Simulation summary

compound & space group & system & functional & remark & WF [eV] & observed \\
\hline
UCuBi2(100) & P4/nmm & d_slab = 9.0 Å & HISS & not the ground state & 4.08 & - \\
LaPdSb2(100) & P4/nmm & d_slab = 4.5 Å & HISS+SOC & - & 4.20 & - \\
NbPt6Ni2 & - & (100) thin film, film thickness ~11 Å, plane indexed on the ordered lattice, Au replacing the outermost Pt atoms & optB88-vdW & - & 4.75 & - \\
Ca2RhN2(001) & I4/mmm & d_slab = 12.2 Å & DFT (LDA) & - & 2.95 & - \\
Y3ScAg2 & P4/mmm & (110) surface, 7.5 Å film & DFT-r2SCAN & - & 3.13 & - \\
Mo3InS3(0001) & P6_3/m & d_slab = 8.8 Å & DFT (LDA) & - & 4.82 & - \\
YIr4Ga6 & - & (001) film, about 9 Å thick (on the ordered crystal's own axes), with Ge for the outermost Ga & vdW-DF2 & - & 4.96 & - \\
Pd8Au3 & - & (100) thin film, t_film ≈ 8 Å, surface ∥ parent {510}_cubic & OFR2 & - & 4.97 & - \\
Hf4ZrSTe9 & Cm & two-dimensional (2D) nanosheet, 1 ML & DFT (LDA) & - & 4.99 & - \\
Zr6InC(11-20) & R-3 & d_slab = 12.8 Å & r2SCAN+SOC & - & 3.47 & - \\
CaScNi2Al4 & Amm2 & (010) surface, 10.0 Å film & optPBE-vdW & - & 4.15 & - \\
MgSc2Ir(110) & P4/mmm & d_slab = 13.2 Å & r2SCAN+SOC & - & 3.57 & - \\
ordered Nb2W2.5Mo0.5(110) & P4/mmm & d_slab = 9.0 Å & DFT-PBEsol & - & 4.68 & - \\
ScPtNiGa & P63mc & (10-10) surface, 7.2 Å film & HISS+SOC & - & 4.00 & - \\
ZrTiSn(10-10) & P-62m & d_slab = 19.3 Å & r2SCAN+SOC & - & 3.78 & - \\
CaMgPd & - & (100) film, about 14 Å thick & DFT-r2SCAN & - & 3.76 & - \\
Ca3Pt2In3 & P-62m & (10-10) surface, 6.4 Å film & optB88-vdW & - & 3.18 & - \\
Bi2Sb2S3Te3 & - & Cd at the Bi position in a sheet, 1 of 4 replaced & r2SCAN+rVV10 & doubtful & 5.45 & - \\
Ba2Sr6Au(111) & Fm-3m & d_slab = 7.0 Å & r2SCAN+SOC & - & 2.56 & - \\
PdAg4Sn & - & (100) thin film, approximately 9 Å thick, indexed in the unit cell of the ordered structure & DFT-HSE06 & doubtful & 4.16 & - \\
VNi & - & (110) film, about 9 Å thick ({100} on the underlying cubic axes), with Pt for the outermost Ni & DFT-PBEsol & - & 4.87 & - \\
Fe2Pd8Sb(110) & C2/m & d_slab = 7.6 Å & DFT-HSE06 & - & 4.49 & - \\
cubic palladium diselenide(001) & - & d_slab = 9.3 Å & DFT-r2SCAN & - & 4.97 & PdSe2 (puckered pentagonal layered, Pbca): work function 4.88 eV (film, 20 layers, Kelvin probe force microscopy) \\
Pd8Sn(110) & I4/mmm & d_slab = 17.6 Å & TM & - & 4.95 & - \\